DFT results

With BEEF-vdW, we obtain for Hf3NbV8 (Cm) a density of states within about 0.4 eV of the Fermi level of 1.770 states/eV per atom. With DFT-PBEsol, we obtain for Cd2Hg2ZnS5 (Cm) a hole mass (harmonic mean over directions) of 0.164 m_e. With DFT-PBEsol, we obtain for F4MnZn (010) (P21/c) (4.8 Å thick film) (remark: not the ground state) an ionization energy of 5.84 eV. Calculations on chalcopyrite CuInSe2 with BLYP (remark: doubtful: it includes the strain energy of another functional's geometry) yield a formation energy of -0.46 eV/atom. In the lab, CuInSe2 (I-42d) shows a formation enthalpy of -200 kJ/mol. Calculations on Mo_Sn in NiAs-type AuSn (1 in every 16 substituted) with SevenNet-l3i5 (machine-learned potential) yield a substitution energy of 2.84 eV. Calculations on Pt_Pd in CuPdZn2 (P4/mmm) (1 in every 8 substituted) with r2SCAN+D3(BJ)-ATM yield a density of states within about 0.4 eV of the Fermi level of 0.306 states/eV per atom. Calculations on O6Ti2V (100) (Pnnm) (7.0 Å thick film) with DFT-r2SCAN yield an electron affinity of 5.35 eV. Calculations on Cl_O in fluorite O2Pu (1 in every 16 substituted) with PBEsol+U yield a net spin moment of the cell of 33 μB and a largest spin moment on one atom of 4.523 μB. With AM05, we obtain for Sr_K (site 2 of 2) in K2NaNbO4 (I-4) (1 in every 10 substituted) (remark: doubtful: it includes the strain energy of another functional's geometry) a substitution energy of 0.08 eV. Calculations on Se3V2 (010) (P-1) (13.2 Å thick film) with PBEsol+DMFT (remark: not the ground state) yield a largest lasting moment of a d shell in the paramagnet of 2.353 μB and a largest instantaneous moment of a d shell of 2.683 μB. Calculations on ordered WGe0.75Si1.25 (Amm2) with DFT-r2SCAN yield a lattice constant a of 9.212 Å, a lattice constant b of 4.608 Å and a lattice constant c of 7.939 Å. With N12, we obtain for v_Pt^0 in Co3Fe4Ni2Pt (Amm2) (supercell size: 50 atoms, reference: pure elements) (remark: doubtful: it includes the strain energy of another functional's geometry) a formation energy of 2.37 eV. With PET-OMat-S (machine-learned potential), we obtain for Hf_Sc in BiO6Ru2Sc (R3) (1 in every 4 substituted) a substitution energy of -0.17 eV. With PET-OMAD-S (machine-learned potential), we obtain for S2Si (Pna21) a volume of 21.6 Å³/atom. In experiments on S2Si (I-42d), the volume is 21.34 Å³/atom (diffraction). Calculations on Sc substituting for Nb in NbMo7 (R-3m) (1 in 4) with DFT-r2SCAN yield a substitution energy of 0.43 eV. Calculations on Mo4RhV5 (101) (P4/mmm) (11.9 Å thick film) with r2SCAN+rVV10 yield a density of states within about 0.2 eV of the Fermi level of 0.927 states/eV per atom.